First-principles data

PuIn2 (P6/mmm) by PBEsol (remark: not the ground state) => lowest optical phonon at the zone centre (negative if imaginary) 56.39 cm⁻¹
tetragonal ZrS (P4/nmm), +3% isotropic strain within the (110) plane by vdW-DF3-opt2 => volume 18.6 Å³/atom; vs lab value: unstrained ZrS (P4/nmm): volume 19.88 Å³/atom (diffraction)
orthorhombic PbZrO$_{3}$ (Pbam), +1% isotropic strain within the (001) plane by r2SCAN => calculated smallest direct gap 3.228 eV
Co3Ni (P-6m2), +1% biaxial strain in the (0001) plane by r2SCAN-L => net moment 1.43 μB/atom
Hf4TiAl3 (Fmmm), +3% biaxial strain in the (001) plane by PBEsol => density of states within about 0.2 eV of the Fermi level 0.977 states/eV per atom, energy relative to the unstrained cell 16.10 meV/atom, mean in-plane stress, positive in tension 5.081 GPa
D022 VPt$_{3}$ (I4/mmm), +1.5% isotropic strain within the (100) plane by WC => net moment 0.15 μB/atom; vs lab value: unstrained VPt3 (I4/mmm): saturation moment per atom 0.025 μB (4.2 K, high-field magnetization to 150 kOe)
tetragonal CaTiO$_{3}$, under uniaxial strain of -0.75% in the [001] direction by HSE06 => calculated smallest direct gap 3.833 eV, hole mass (harmonic mean over directions) 1.719 m_e, energy relative to the unstrained cell 0.716 meV/atom, uniaxial stress, positive in tension -2.503 GPa; vs lab value: unstrained CaTiO3 (orthorhombic perovskite, Pnma): smallest direct gap 3.5 eV (Gamma-Gamma, approximate)
monoclinic C$_{12}$H$_{12}$O$_{4}$ (C2/m) by r2SCAN+D4 => volume 8.6 Å³/atom; vs lab value: volume 9.20 Å³/atom (293 K, diffraction)
Lu$_{2}$Os$_{2}$O$_{7}$ pyrochlore by MACE-MPA-0 (machine-learned potential) => longitudinal speed of sound in a polycrystal 5.213 km/s, transverse speed of sound in a polycrystal 2.768 km/s, elastic Debye temperature 402.7 K
orthorhombic Ti$_{3}$Re$_{4}$Si (Pmmm) by LDA (remark: doubtful: it includes the strain energy of another functional's geometry) => energy of formation -0.39 eV/atom
monoclinic Zr$_{4}$HfAlN$_{6}$ (C2/m), +0.5% isotropic strain within the (001) plane by PET-OMAD-S (machine-learned potential) => volume 12.6 Å³/atom
hexagonal Pt$_{5}$Au (P$\bar{6}$2m) by LDA => density of states within about 0.2 eV of the Fermi level 1.706 states/eV per atom